First-principles data

Q: What does HSEsol give for EuTiO3 (Pm-3m)?
A: The V/N is 11.5 A^3/atom.
As measured, it has a volume of 11.91 Å³/atom (diffraction).

Task: estimate the r2SCAN+D4 result for Au2HfAl (Fm-3m).
Answer: V/N 17.6 A^3/atom

Q: What does rev-vdW-DF2 give for MAX-phase Ti2AlN?
A: The V/N is 13.1 A^3/atom.

Task: estimate the LAK result for V2CAs MAX phase.
Answer: V/N 12.0 A^3/atom

Q: What does rVV10 give for manganese bismuth telluride (R-3m)?
A: The V/N is 33.0 A^3/atom.
In the lab, it shows a volume of 31.69 Å³/atom (diffraction).

Task: estimate the r2SCAN result for β-SrCN2 (R-3m).
Answer: V/N 17.2 A^3/atom
Experimentally, SrCN2 (R-3m) has a volume of 17.12 Å³/atom (293 K, diffraction).

Q: What does r2SCAN-L give for D022 tantalum trialuminide?
A: The V/N is 15.6 A^3/atom.
Measurements on it find a volume of 15.75 Å³/atom (293 K, diffraction).

Task: estimate the HSEsol result for Co2TiGa (Fm-3m).
Answer: V/N 12.2 A^3/atom
In the lab, Co2TiGa (Fm-3m) shows a volume of 12.50 Å³/atom (diffraction).

Q: What does r2SCAN give for CsSmGeSe4 (P2_12_12_1)?
A: The V/N is 32.2 A^3/atom.
When it is measured, the volume is 31.04 Å³/atom (298 K, diffraction).

Task: estimate the optB86b-vdW result for HfAu (P4/nmm).
Answer: V/N 19.1 A^3/atom

Task: estimate the rev-vdW-DF2 result for copper aluminate spinel.
Answer: V/N 9.6 A^3/atom
In the lab, it shows a volume of 9.40 Å³/atom (diffraction).

Task: estimate the LAK result for YbAl2 (Fd-3m).
Answer: V/N 20.2 A^3/atom

Task: estimate the vdW-DF2 result for Sr2ZnSn2OS6 (P-421m).
Answer: V/N 26.9 A^3/atom

Q: What does vdW-DF3-opt2 give for A15 Zr3Au (Pm-3n)?
A: The V/N is 20.5 A^3/atom.
Experimentally, Zr3Au (Pm-3n) has a volume of 20.64 Å³/atom (diffraction).

Q: What does HSE06 give for B3 beryllium selenide?
A: The V/N is 17.1 A^3/atom.

Q: What does PBEsol give for Ba2YInSe5 (Cmc2_1)?
A: The V/N is 28.9 A^3/atom.
In the lab, it shows a volume of 29.37 Å³/atom (153 K, diffraction).

Q: What does revTPSS give for D022 niobium trialuminide (I4/mmm)?
A: The V/N is 15.7 A^3/atom.

Q: What does revPBE+D3 give for GdIn3 (Pm-3m)?
A: The V/N is 24.0 A^3/atom.

Task: estimate the RPBE result for trirutile nickel tantalate.
Answer: V/N 11.9 A^3/atom
Measurements on it find a volume of 11.33 Å³/atom (diffraction).

Q: What does r2SCAN give for SnP2S6 (R3)?
A: The V/N is 24.0 A^3/atom.

Task: estimate the HSE06 result for AlB2-type thorium disilicide.
Answer: V/N 20.2 A^3/atom
As measured, it has a volume of 20.38 Å³/atom (diffraction).

Q: What does rev-vdW-DF2 give for Pb3BiV3O12 (Cc)?
A: The V/N is 16.6 A^3/atom.

Task: estimate the rVV10 result for tantalum tetrachloride (C2/m).
Answer: V/N 24.4 A^3/atom
When it is measured, the volume is 24.57 Å³/atom (diffraction).

Task: estimate the HSE06 result for NaCl-type rubidium bromide.
Answer: V/N 42.4 A^3/atom
Experimentally, it has a volume of 40.65 Å³/atom (diffraction).